Formula & Space group & System & Method & Remark & Result & observed \\
\hline
1T-HfSe2 & P-3m1 & - & optB88-vdW & without LO-TO splitting & maximum zone-center phonon frequency (no LO-TO splitting) 208 cm-1 & - \\
zirconium silicon telluride & P4/nmm & -2% uniaxial deformation along [110] & PBE+D3(BJ) & - & mean atomic volume 20.4 Å^3/atom & unstrained ZrSiTe (P4/nmm): volume 21.58 Å³/atom (diffraction) \\